Computed values

At the vdW-DF2 level, magnesia (P4/mmm, #123) shows a theoretical bandgap energy of 1.6 eV. When MgO (rocksalt, Fm-3m) is measured, the band gap is 7.67 eV (direct).
At the PBEsol level, NaLaFeTaO6 (F-43m) (remark: doubtful) shows a mean density of states in a window of roughly ±0.2 eV centred on EF of 0.223 states/eV per atom, a spin polarisation near the Fermi level of 8.68 % and a maximum spin magnetic moment on a single atom of 3.635 μB.
According to LDA, SnSiGe₂ (P3m1, #156) (+2% biaxial strain in the (0001) plane) has a frequency of the lowest Γ-point optical mode (negative values denote imaginary frequencies) of 47.10 1/cm.
According to LDA, cubic sodium tantalum oxide (remark: doubtful) has an effective mass of electrons of 0.38 mₑ.
At the GFN1-xTB (tight binding) level, W₃NbS₇Se (P3m1, #156) (+1% biaxial strain in the (0001) plane) shows a cell volume per atom of 17 Å3/atom.
According to r2SCAN, InGaO3 (R-3) (+1% biaxial strain in the (0001) plane, other dimensions held) has an effective mass of electrons of 0.20 mₑ.
At the r2SCAN level, BST50 (Fm3̄m, #225) (+1.5% biaxial strain in the (001) plane) shows a ρ_calc of 5.470 g/cm³, a mean nearest-neighbour (NN) spacing of 2.149 Å, a distance from barium to the closest atom in its first coordination shell of 2.806 Å, a longest Ba bond length in the first coordination shell of 2.840 Å and a perpendicular strain ε⊥ along the (001) normal of -0.952 %.
At the PBE level, Mg₂Cd₂Zn₃O₇ (R3m, #160) (-1.2% biaxial strain in the (0001) plane) shows a total energy per atom referenced to zero strain of 2.316 meV atom⁻¹ and a mean biaxial stress (tension positive) of -2.301 GPa.
At the PBE+D4 level, a 2D sheet of gallium(II) selenide (+1.6% biaxial strain in its plane) shows an E_vac − E_VBM of 5.8 eV.
At the PBE level, Li₂CoMn₃O₈ (R3̄m, #166) (+3% uniaxial strain along [11-20]) shows an average strain perpendicular to the loading direction of -0.807 %.
According to RPBE, ScTiN₂ (P4/mmm, #123) has a formation energy of -1.8 eV/atom.
According to PBE, half-Heusler ScPtSb (F-43m) has a bulk modulus B0 of 113 GPa.
According to PBEsol, Ga₃PAsSb (Imm2, #44) has a VRH shear modulus G of 40.25 GPa, a VRH Young's modulus of 100.5 GPa, a ν (Hill average) of 0.248, an empirically estimated Vickers hardness of 6.077 GPa and a polycrystalline longitudinal sound velocity of 4.841 km/s.
At the GFN1-xTB (tight binding) level, Ga₂PAs (P3m1, #156) (-3% biaxial strain in the (10-10) plane, other dimensions held) shows a total energy per atom referenced to zero strain of 20.98 meV atom⁻¹ and a mean biaxial stress (tension positive) of -5.195 GPa.
According to LDA, Sb₂RuCoO₆ (P4mm, #99) (at 1 GPa) (remark: doubtful: it relaxed to a cell whose proportions differ from the given one's by over 8%) has a total magnetic moment per atom of 0.0 μ_B/atom.
At the MACE-MPA-0 (machine-learned potential) level, Sn2CGe (Pmn21) shows a bulk modulus B0 of 78 GPa.
According to HSE06, scheelite SrWO4 (I41/a) (at 2 GPa) has a theoretical min. direct gap of 5.852 eV.
According to EAM (force field), Co₂Al₅ (P6₃/mmc, #194) (+1.5% biaxial strain in the (0001) plane) has a cell volume per atom of 14 Å3/atom. As measured, unstrained Co2Al5 (P63/mmc) has a volume of 13.67 Å³/atom (diffraction).
According to SevenNet-l3i5+D3(BJ) (machine-learned potential), CdZn₃O₄ (Amm2, #38) (+4.5% biaxial strain in the (001) plane) has a cell volume per atom of 13 Å3/atom.
At the rev-vdW-DF2 level, NbWV₂Si₄ (Pmm2, #25) shows a theoretical bandgap energy of 0.0 eV.
At the PBE level, NaYbTe₂ (R3̄m, #166) (remark: without LO-TO splitting) shows an ω_max(Γ) of 156 1/cm.
According to PBEsol, a 2D sheet of HfNbS₄ (+1.2% uniaxial strain along a shortest lattice vector) has an a-axis length of 3.476 Å, a b lattice parameter of 5.974 Å, a mean nearest-neighbour (NN) spacing of 2.480 Å, a vertical height h between the lowest and highest atoms of 3.000 Å, a distance from sulfur to the closest atom in its first coordination shell of 2.466 Å and a longest S bond length in the first coordination shell of 2.517 Å.
At the PBEsol level, AlCu (R3̄m, #166) (+2.4% uniaxial strain along [0001]) (remark: without LO-TO splitting) shows an ω_max(Γ) of 286 1/cm.
According to WC, Au₂PdInSn₄ (P2/m, #10) (-0.75% biaxial strain in the (001) plane) has a mean density of states in a window of roughly ±0.2 eV centred on EF of 0.426 states/eV per atom.
According to LDA, TiGeSi2O8 (Immm) has an effective mass of electrons of 1.04 mₑ.
At the PET-OMAD-S (machine-learned potential) level, In₃Al₃N₄Sb₂ (P3m1, #156) shows a formation energy of -0.1 eV/atom.
At the PBEsol level, orthorhombic calcium chloride (Pnnm, #58) (-1% biaxial strain in the (100) plane) shows a longest Cl bond length in the first coordination shell of 2.719 Å and a perpendicular strain ε⊥ along the (100) normal of 2.637 %.
At the PBE level, Pb₂SSe (P4/mmm, #123) (at 2 GPa) shows a cell volume per atom of 28 Å3/atom.
At the r2SCAN level, B4P2AsSb (Pmm2) (+2% uniaxial strain along [001], other dimensions held) shows a frequency of the lowest Γ-point optical mode (negative values denote imaginary frequencies) of 140.0 1/cm.
According to PBE, ZrGeSi₂O₈ (P3, #143) (at 2 GPa) has a theoretical min. direct gap of 4.481 eV.
According to PBEsol, germania (P6₃22, #182) has a ρ_calc of 3.292 g/cm³, a mean nearest-neighbour (NN) spacing of 1.738 Å, an a-axis length of 5.141 Å, a unit-cell parameter c of 9.224 Å and a Ge-site bond length averaged over the 4 nearest neighbours of 1.745 Å. Experimentally, GeO2 (tetragonal, P42/mnm) has a density of 6.239 g/cm³ (298 K).
According to r2SCAN, WMo₃N₄ (P3̄m1, #164) (-2.25% uniaxial strain along [0001], other dimensions held) has a mean density of states in a window of roughly ±0.2 eV centred on EF of 0.338 states/eV per atom and a stress along the uniaxial loading direction (positive for tension) of -19.05 GPa.